Experimentally, Cs2AgBiBr6 (Fm-3m) has a band gap of 2.19 eV (elpasolite (double perovskite), powder, indirect). Calculations on Cs2AgBiBr6 (Fm-3m) with PBE+D3 yield a computed band gap of 1.2 eV.

In experiments on AsRb3S11Ta2 (Cc), the optical gap is 2.21 eV (powder, electronic absorption spectroscopy). Calculations on AsRb₃S₁₁Ta₂ (#9) (cell and ions relaxed in r2SCAN+rVV10) with r²SCAN with spin-orbit coupling yield a computed band gap of 2.1 eV.

When AsBrHg3S4 (P63mc) is measured, the band gap is 2.43 eV (optical absorption). Calculations on AsBrHg₃S₄ (#186) (r²SCAN-relaxed geometry) with DD-r²SCANH with spin-orbit coupling yield a computed band gap of 2.6 eV.

Calculations on BiMg₂O₆V (#62) with HSE06, corrected for spin-orbit coupling yield a computed band gap of 4.4 eV.